Computed values

formula, symmetry, system, measured, functional, result
WMoO6, R3m, -, -, r2SCAN, formation enthalpy -2.17 eV per atom
Ag2PaF7, C2/c, -, -, r2SCAN+rVV10, ρ_calc 7.33 g/cm^3; energy above the convex hull of competing phases -63 meV per atom; cohesive energy of the solid 4.89 eV per atom
CoLiO2, "C2, #5", -, "CoLiO2 (R-3m): volume 8.04 Å³/atom (298 K, diffraction)", r2SCAN, volume per atom 8.0 Å3/atom
Sn2PbS2I2, "C2/m, #12", -, -, HSEsol, calculated band gap 1.67 eV
Au5KCs4, "R-3m, #166", -, -, PBE, volume per atom 48.7 Å3/atom
rhombohedral Sb2Te3, R-3m, -, -, rev-vdW-DF2, calculated difference between the minimum direct gap and the fundamental band gap of the freestanding monolayer 0.13 eV; ionisation energy of a free-standing layer 5.17 eV; vacuum level offset ΔE_vac between the two sides of an isolated layer 0.00 eV; calculated bandgap difference ΔE_g (isolated layer minus bulk crystal) 0.72 eV; 2D magnetization M_2D of a freestanding layer 0 μB per nm²
RhAl2, Fm-3m, -, -, r2SCAN, volume per atom 16.5 Å3/atom
AuCu3Y4O12, "Pm, #6", -, -, r2SCAN, ρ_calc 6.27 g/cm^3; energy above the convex hull of competing phases 18 meV per atom; cohesive energy of the solid 5.53 eV per atom
ZnLa2O4, "Cmce, #64", -, -, HSE06, calculated smallest valence-to-conduction band separation at the same k-point 3.29 eV
Ca2BaF6, "I4/mmm, #139", -, -, r2SCAN, volume per atom 15.4 Å3/atom
Cs2LaIO6, Fm-3m, -, -, r2SCAN+rVV10, ρ_calc 6.37 g/cm^3; cohesive energy of the solid 4.30 eV per atom
Ni2Cs7F11, "I4/mmm, #139", -, -, r2SCAN+U, largest atomic magnetic moment 1.74 μB; magnetization 0.00 T; energy advantage of parallel spin alignment over the best alternative arrangement -41 meV per magnetic atom
Zn2LaAs2, "P-3m1, #164", -, -, r2SCAN, ρ_calc 6.33 g/cm^3; energy above the convex hull of competing phases 69 meV per atom; cohesive energy of the solid 3.33 eV per atom; DOS(E_F) 0.34 per eV per atom
InAgOCl2, "Pmmn, #59", -, -, r2SCAN+rVV10, ρ_calc 5.10 g/cm^3; energy above the convex hull of competing phases 27 meV per atom; cohesive energy of the solid 3.53 eV per atom
SrCrF4, I4/mcm, -, -, r2SCAN+rVV10, formation enthalpy -3.52 eV per atom
MoFe2O4, "Imma, #74", -, -, r2SCAN+U, formation enthalpy -1.67 eV per atom
La8(CN2)11I2, Imm2, -, -, r2SCAN+rVV10, calculated band gap 2.06 eV
Sc3BiTe3, "P21/m, #11", -, -, r2SCAN, volume per atom 29.9 Å3/atom
Mn2GdNa3O6, "P-1, #2", -, -, "a learned potential, quasi-harmonic to first order, on a structure that the potential relaxed and DFT didn't", "average linear thermal expansion coefficient at 300 K (machine-learning potential) 16.6 ppm/K; mean linear thermal expansion coefficient from 300 to 1000 K predicted by a machine-learning potential 18.1 ppm/K; Grüneisen γ (300 K, ML potential) 1.45; thermal pressure coefficient at 300 K from a machine-learning potential 4.08 MPa/K"
KNi2P2, I4/mmm, compare: structure, -, PBE, band-gap energy calculated with the Perdew–Burke–Ernzerhof functional 0.00 eV
anti-bixbyite Be3P2, -, -, -, r2SCAN+rVV10, total magnetic moment per atom 0.00 μ_B/atom
CuLuAs2, "P4/nmm, #129", -, -, r2SCAN, ρ_calc 8.99 g/cm^3; energy above the convex hull of competing phases 1 meV per atom; DOS(E_F) 0.18 per eV per atom
Mn3TiSb4, "P63/mmc, #194", -, -, r2SCAN, largest atomic magnetic moment 3.81 μB; magnetization 0.76 T; Fermi-level spin polarization magnitude 23 %; energy advantage of parallel spin alignment over the best alternative arrangement 48 meV per magnetic atom
TaPbO4, "Cc, #9", -, -, r2SCAN+rVV10, formation enthalpy -2.30 eV per atom